{"formula": "MgCd2HgSe4", "sg": "I-42m", "case": "-2.4% biaxial strain in the (001) plane", "xc": "DFT (LDA)", "calculated smallest direct gap [eV]": 0.450}
{"formula": "AcAgOTe", "sg": "P4/nmm", "xc": "TM", "calculated smallest direct gap [eV]": 1.526}
{"formula": "monoclinic KHI2", "sg": "C2/c", "xc": "DFT (LDA)", "calculated smallest direct gap [eV]": 3.903}
{"formula": "rhombohedral CsBrF2", "sg": "R-3m", "case": "biaxially strained by +1.5% in the (0001) plane, cell otherwise fixed", "xc": "RS-DDH", "calculated smallest direct gap [eV]": 6.975}
{"formula": "Li2TiF6", "sg": "P-31m", "case": "on the lattice of Li2HfF6", "xc": "DD-PBE0", "calculated smallest direct gap [eV]": 9.407}
{"formula": "tetragonal Cd2Hg2ZnS5", "sg": "I-4m2", "case": "biaxially strained by -1.5% in the (001) plane, cell otherwise fixed", "xc": "DFT-PBEsol", "calculated smallest direct gap [eV]": 0.481}
{"formula": "AuZrPO5", "sg": "C2/c", "xc": "RS-DDH", "calculated smallest direct gap [eV]": 4.837}
{"formula": "monoclinic Li2PdO3", "sg": "C2/m", "xc": "DFT-HSE06", "calculated smallest direct gap [eV]": 3.401, "experimental value": "band gap = 2.29 eV (UV-vis diffuse reflectance)"}
{"formula": "indium phosphide", "case": "+2.4% [110] uniaxial strain, lateral dimensions fixed", "xc": "r²SCAN0", "calculated smallest direct gap [eV]": 2.043, "experimental value": "InP (F-43m): band gap = 1.3 eV (p-type)"}
{"formula": "monoclinic LaY3Pd4O10", "sg": "Pm", "case": "biaxially strained by +1.2% in the (001) plane", "xc": "mBJ", "calculated smallest direct gap [eV]": 1.662}
{"formula": "orthorhombic AgHS", "sg": "Aem2", "case": "biaxially strained by -1.5% in the (100) plane", "xc": "evGW0@PBEsol", "calculated smallest direct gap [eV]": 3.784}
{"formula": "CsSnSb", "sg": "P3m1", "xc": "MS2", "calculated smallest direct gap [eV]": 0.381}
{"formula": "Ga3AlP2Sb2", "sg": "R3m", "case": "-1.2% uniaxial strain along [11-20]", "xc": "CAM-B3LYP+SOC", "calculated smallest direct gap [eV]": 2.488, "energy relative to the unstrained cell [meV/atom]": 1.362, "uniaxial stress, positive in tension [GPa]": -1.499}
{"formula": "trigonal RbRhTe2", "sg": "P-3m1", "case": "lattice fixed to that of KRhTe2", "xc": "DFT-PBEsol", "calculated smallest direct gap [eV]": 0.870}
{"formula": "SrCaBi4O8", "sg": "Cm", "case": "+2.4% biaxial strain in the (100) plane, other dimensions held", "xc": "HSE06+D3(BJ)", "calculated smallest direct gap [eV]": 3.883}
{"formula": "rhombohedral MgInAlO4", "sg": "R3m", "case": "+2% [0001] uniaxial strain", "xc": "DFT-PBEsol", "calculated smallest direct gap [eV]": 2.729}
{"formula": "orthorhombic Be2PN3", "sg": "Cmc2_1", "xc": "DD-RSH-CAM", "calculated smallest direct gap [eV]": 7.534}
{"formula": "monoclinic BeMg3SeTeS2", "sg": "Cm", "case": "-0.8% [010] uniaxial strain", "xc": "DFT-r2SCAN", "calculated smallest direct gap [eV]": 3.095}
{"formula": "trirutile zinc tantalate", "xc": "HSEsol", "calculated smallest direct gap [eV]": 4.360, "experimental value": "ZnTa2O6 (Pbcn): band gap = 4.36 eV"}
{"formula": "tetragonal TiSiC2", "sg": "P-4m2", "case": "+1% [001] uniaxial strain", "xc": "GW (G0W0 from PBEsol)", "calculated smallest direct gap [eV]": 0.760}
{"formula": "rhombohedral HgIn4Sb4S", "sg": "R3m", "xc": "HSE12", "calculated smallest direct gap [eV]": 0.367}
{"formula": "trigonal HfZrSnSe6", "sg": "P312", "case": "biaxially strained by -1.5% in the (0001) plane", "xc": "mBEEF", "calculated smallest direct gap [eV]": 0.691}
{"formula": "trigonal Ba2CaTe3", "sg": "P-3m1", "xc": "GLLB-SC", "calculated smallest direct gap [eV]": 3.633}
{"formula": "CuPt-ordered GaAlAs2", "sg": "R3m", "xc": "vdW-DF3-opt2", "calculated smallest direct gap [eV]": 0.611}
{"formula": "CdZnGa4O8", "sg": "R3m", "xc": "DFT (LDA)", "calculated smallest direct gap [eV]": 0.895}
{"formula": "cubic HfAuAl", "sg": "F-43m", "case": "biaxially strained by +1% in the (001) plane, cell otherwise fixed", "xc": "DFT-HSE06", "calculated smallest direct gap [eV]": 1.091}
{"formula": "hexagonal AgAuI2", "sg": "P6_3/mmc", "case": "lattice fixed to that of KAuI2", "xc": "r²SCAN0", "calculated smallest direct gap [eV]": 3.510}
{"formula": "CsIrTe2", "sg": "R-3m", "case": "+2.25% uniaxial strain along [0001]", "xc": "DD-r²SCANH", "calculated smallest direct gap [eV]": 1.696}
{"formula": "chalcopyrite silver gallium telluride", "xc": "HSE12s", "calculated smallest direct gap [eV]": 1.280, "experimental value": "band gap = 1.32 eV (chalcopyrite, 298 K, direct)"}
{"formula": "rhombohedral thallium hexafluorophosphate", "sg": "R-3m", "case": "biaxially strained by +0.8% in the (0001) plane", "xc": "optB88-vdW", "calculated smallest direct gap [eV]": 5.990}
{"formula": "monoclinic Ca3Ga2P4", "sg": "C2/c", "xc": "r²SCAN0", "calculated smallest direct gap [eV]": 2.614}
{"formula": "GaAl2P2Sb", "sg": "I-4m2", "case": "-1.2% uniaxial strain along [001]", "xc": "DD-RSH-CAM", "calculated smallest direct gap [eV]": 1.728}